Computed values

According to GGA-PBEsol, rhombohedral NaSr2TlCl6 (space group #146) (remark: without LO-TO splitting) has a highest Γ-point phonon frequency of 226 1/cm.
According to PET-MAD-S 1.6 (machine-learned potential), Sr3SSe2 (space group P-3m1) (-0.5% uniaxial strain along [1-100]) (remark: without LO-TO splitting) has a highest Γ-point phonon frequency of 245 1/cm.
At the r2SCAN meta-GGA level, trigonal Rb2LiAlF6 (space group #164) (-3% biaxial strain in the (11-20) plane) (remark: without LO-TO splitting) shows a highest Γ-point phonon frequency of 754 1/cm.
At the PET-OMat-S (machine-learned potential) level, trigonal YSc2In3N6 (space group #164) (remark: without LO-TO splitting) shows a highest Γ-point phonon frequency of 588 1/cm.
At the PET-MAD-S 1.6 (machine-learned potential) level, cubic Pt3Al (remark: without LO-TO splitting) shows a highest Γ-point phonon frequency of 211 1/cm.
At the GGA-PBEsol level, triclinic KB3S5 (space group #1) (-1.2% uniaxial strain along [010]) (remark: without LO-TO splitting) shows a highest Γ-point phonon frequency of 964 1/cm.
At the GGA-PBEsol level, tetragonal Ga2GeSe (space group #122) (at 4 GPa) (remark: without LO-TO splitting) shows a highest Γ-point phonon frequency of 309 1/cm.
At the SevenNet-l3i5 (machine-learned potential) level, hexagonal Hf2GeN (space group #194) (-2.4% biaxial strain in the (0001) plane) (remark: without LO-TO splitting) shows a highest Γ-point phonon frequency of 431 1/cm.
According to GGA-PBEsol, monoclinic LuVS4 (space group #15) (remark: without LO-TO splitting) has a highest Γ-point phonon frequency of 426 1/cm.
According to CHGNet 0.3.0 (machine-learned potential), monoclinic Al2In2PAs3 (space group #12) (+3.6% biaxial strain in the (001) plane, other dimensions held) (remark: without LO-TO splitting) has a highest Γ-point phonon frequency of 366 1/cm.
According to BLYP, rhombohedral LuRhF6 (space group #148) (remark: without LO-TO splitting) has a highest Γ-point phonon frequency of 567 1/cm.
At the CHGNet 0.3.0 (machine-learned potential) level, tetragonal La2NiP2 (space group #139) (-1.5% biaxial strain in the (100) plane) (remark: without LO-TO splitting) shows a highest Γ-point phonon frequency of 360 1/cm.
According to GGA-PBEsol, orthorhombic K2VCl3F (space group #71) (remark: not the ground state; without LO-TO splitting) has a highest Γ-point phonon frequency of 403 1/cm.
According to DFT-LDA, cubic AgSF6 (space group #225) (remark: without LO-TO splitting) has a highest Γ-point phonon frequency of 559 1/cm.
According to vdW-DF2, tetragonal HfPtAu2 (space group #123) (remark: doubtful: it relaxed to a cell whose proportions differ from the given one's by over 8%; without LO-TO splitting) has a highest Γ-point phonon frequency of 141 1/cm.
At the MACE-MPA-0 (machine-learned potential) level, Pd7Sn (space group Fm-3m) (remark: without LO-TO splitting) shows a highest Γ-point phonon frequency of 204 1/cm.
At the r2SCAN meta-GGA level, 15R-SiC (space group R3m) (+1.6% biaxial strain in the (11-20) plane, other dimensions held) (remark: without LO-TO splitting) shows a highest Γ-point phonon frequency of 908 1/cm. In the lab, unstrained SiC (15R, R3m) shows a highest zone-centre phonon of 965 cm⁻¹ (Raman).
According to r2SCAN meta-GGA, scheelite zirconium germanate (remark: without LO-TO splitting) has a highest Γ-point phonon frequency of 794 1/cm. As measured, it has a highest zone-centre phonon of 802 cm⁻¹ (powder, Raman spectroscopy).
According to PET-OMAD-S (machine-learned potential), orthorhombic ordered Zn0.5Hg0.5S (space group #31) (-1.5% biaxial strain in the (001) plane) (remark: without LO-TO splitting) has a highest Γ-point phonon frequency of 332 1/cm.
At the GGA-PBEsol level, Sc4HfAg (space group P4/mmm) (remark: without LO-TO splitting) shows a highest Γ-point phonon frequency of 192 1/cm.
At the PET-OMat-S (machine-learned potential) level, orthorhombic Pt2CuIn (space group #47) (remark: without LO-TO splitting) shows a highest Γ-point phonon frequency of 180 1/cm.
According to r2SCAN+D3(BJ)-ATM, tetragonal Cs2MgI2Cl2 (space group #139) (-1.5% uniaxial strain along [100]) (remark: without LO-TO splitting) has a highest Γ-point phonon frequency of 215 1/cm.
At the GGA-PBEsol level, hexagonal Zr6PtSb2 (space group #189) (+2.4% biaxial strain in the (11-20) plane) (remark: without LO-TO splitting) shows a highest Γ-point phonon frequency of 220 1/cm.
At the r2SCAN meta-GGA level, rhombohedral ordered CdS0.375Se0.625 (space group #160) (remark: without LO-TO splitting) shows a highest Γ-point phonon frequency of 288 1/cm.
At the GGA-PBEsol level, cubic ordered Hf0.75Zr0.25 (space group #221) (remark: without LO-TO splitting) shows a highest Γ-point phonon frequency of 153 1/cm.
According to PET-OMat-S (machine-learned potential), tetragonal Ti4C5 (space group #87) (on the lattice of Ti4N5) (remark: without LO-TO splitting) has a highest Γ-point phonon frequency of 614 1/cm.
According to r2SCAN meta-GGA, tetragonal Nb2Ru (space group #139) (remark: without LO-TO splitting) has a highest Γ-point phonon frequency of 265 1/cm.
At the DFT-LDA level, SiAs (space group I4mm) (remark: without LO-TO splitting) shows a highest Γ-point phonon frequency of 332 1/cm.
At the PET-OMat-S (machine-learned potential) level, monoclinic ordered Cu5Sn0.5Ge0.5 (space group #12) (at 1.5 GPa) (remark: without LO-TO splitting) shows a highest Γ-point phonon frequency of 237 1/cm.
At the r2SCAN+D3(BJ) level, trigonal Ca2Al2Se5 (space group #164) (+0.5% biaxial strain in the (0001) plane) (remark: without LO-TO splitting) shows a highest Γ-point phonon frequency of 473 1/cm.
At the r2SCAN meta-GGA level, TiPtSi (space group F-43m) (remark: without LO-TO splitting) shows a highest Γ-point phonon frequency of 295 1/cm.
According to GGA-PBEsol, triclinic ZnC4H4SeS3 (space group #1) (at 2 GPa) (remark: without LO-TO splitting) has a highest Γ-point phonon frequency of 2967 1/cm.